1. δ′-Ti2N: rSCAN (remark: doubtful: it includes the strain energy of another functional's geometry) ΔEf -1.49 eV atom⁻¹ [measured: Ti2N (P42/mnm): formation enthalpy -397.4 kJ/mol (handbook value quoted as experimental)]
2. ReWCr10 [P-1]: PET-OMat-S (machine-learned potential) ΔEf 0.03 eV atom⁻¹